Computed values

InK<sub>2</sub>CsCl<sub>6</sub> (R3) by DFT (LDA) (remark: without LO-TO splitting) → highest-frequency Γ mode without LO–TO splitting 270 cm^-1
Cd<sub>2</sub>SrGe<sub>2</sub> (I4/mmm) by MACE-MPA-0 (machine-learned potential) → V/N 24.3 A^3/atom [expt.: volume = 24.18 Å³/atom (diffraction)]
ZrBaN<sub>2</sub> (P4/nmm), P = 8 GPa by PET-OMat-S (machine-learned potential) → V/N 17.4 A^3/atom
HfIr2Pt (Cmmm) by rev-vdW-DF2 → near-Fermi-level density of states (DOS, window half-width ≈ 0.4 eV) 0.524 states/eV per atom